Computed values

alpha-nitrogen (N), at 2 GPa
functional: HSE06+D3
calculated Eg^dir: 9.195 eV
experimental value: N2 (Pa-3): optical gap 8.5 eV (film, 6 K, VUV absorption)

ordered Zn0.2Mg0.8Se0.4Te0.6 (C2/m)
functional: HSE06
calculated band gap: 1.23 eV

Ba2Rh2Zn (R-3m), +1.6% biaxial strain in the (10-10) plane, other dimensions held
functional: PBEsol
remark: doubtful
average distance from each atom to its closest neighbor: 2.695 Å
distance from rhodium to the furthest atom in its first coordination sphere: 2.862 Å

Cl6CsHgTl (P312), +1% uniaxial strain along [11-20]
functional: HSE06
calculated Eg^dir: 3.374 eV
strain energy per atom: 0.045 meV/atom
uniaxial stress (+ tensile, − compressive): 0.046 GPa

Cu2FePd4Pt2 (Imm2)
functional: PBEsol
total magnetic moment per atom: 0.49 μB/atom

AuMgSb (P63mc)
functional: LDA
electronic DOS in a window of about ±0.2 eV centered on the Fermi energy: 0.230 states/eV per atom

Ag4BiIn (F-43m)
functional: HSE06
remark: doubtful
speed of sound (shear waves, polycrystal): 1.194 km/s
elastic Debye temperature θD: 145.5 K

NbSeSi (P4/nmm)
functional: r2SCAN+D3(BJ)
lattice constant a: 3.418 Å
c-axis lattice parameter: 9.323 Å
density ρ: 6.096 g/cm^3
average distance from each atom to its closest neighbor: 2.582 Å
minimum first-shell distance around Se: 2.705 Å
distance from selenium to the furthest atom in its first coordination sphere: 2.705 Å

FeNb2S5Te (Cm)
functional: MGGAC
total magnetic moment per atom: 0.26 μB/atom

Al4GaInSe6 (Cm), +1.12% shear strain between [010] and [001]
functional: rev-vdW-DF2
strain energy per atom: 0.074 meV/atom
shear stress τ: 0.082 GPa

C8H4N2S2 (P21/c)
functional: LDA
remark: doubtful: it includes the strain energy of another functional's geometry
enthalpy of formation: 0.03 eV/atom

PPt5Sc (P4/mmm)
functional: r2SCAN
K0: 225 GPa

CaNiGa6 (P4/mmm)
functional: r2SCAN
remark: without LO-TO splitting
highest-frequency Γ mode without LO–TO splitting: 262 1/cm

AuCaLaZn (F-43m)
functional: PBEsol
volume: 24.4 A^3/atom

zinc monoxide (ZnO), +1.2% biaxial strain in the (10-10) plane
functional: PBEsol
volume: 11.9 A^3/atom
experimental value: unstrained ZnO (P63mc): volume 11.80 Å³/atom (diffraction)

Ag7Cu (I4/mmm)
functional: r2SCAN
K0: 108 GPa

ISbSr2 (R-3m)
functional: PBEsol
effective mass of electrons: 0.36 m_0

AlCo2Cu (P4/mmm)
functional: PET-OMat-S (machine-learned potential)
enthalpy of formation: -0.16 eV/atom

NiPtZr2 (P21/m)
functional: PBEsol
enthalpy of formation: -0.79 eV/atom

CdO6Sn5, nanosheet
functional: PBEsol
remark: doubtful
electron affinity (EA): 3.26 eV

Cl7KMn2 (Cmmm)
functional: PBEsol
remark: not the ground state
elastic Debye temperature θD: 133.6 K

1T-HfSe2 (P-3m1)
functional: optB88-vdW
calculated Eg^dir: 1.538 eV
experimental value: smallest direct gap 2.02 eV (1T, reflectivity)

Ba2Ni2Al (Immm)
functional: LDA
remark: doubtful: it includes the strain energy of another functional's geometry
enthalpy of formation: -0.08 eV/atom

FrRb2SbTe4 (I-42m)
functional: DSH
calculated Eg^dir: 2.138 eV